Calculated properties

crystal & symmetry & case & lab value & functional & remark & volume per atom [Å3/atom] \\
\hline
cubic rubidium magnesium fluoride & - & - & - & PET-OMat-S+D3(BJ) (machine-learned potential) & - & 13.7 \\
InScYN$_3$ & I4mm & +1% biaxial strain in the (100) plane & - & GGA-PBEsol & - & 13.0 \\
NbTiGe$_2$ & Cmmm & - & - & r²SCAN & - & 16.4 \\
MgZnIr4O8 & F-43m & - & - & GGA-PBEsol & doubtful & 11.5 \\
barium manganese arsenide & I4/mmm & at 20 GPa & - & TPSS & - & 16.8 \\
ZnPbSi & P63/mmc & - & - & MACE-MPA-0 (machine-learned potential) & - & 22.3 \\
rhombohedral germanium monotelluride & - & at 6 GPa & GeTe (Fm-3m) at ambient pressure: volume 27.27 Å³/atom (diffraction) & MACE-MPA-0 (machine-learned potential) & doubtful & 24.6 \\
cadmium telluride & - & -0.5% uniaxial strain along [001] & unstrained CdTe (F-43m): volume 34.01 Å³/atom (diffraction) & Stillinger-Weber (force field) & - & 34.4 \\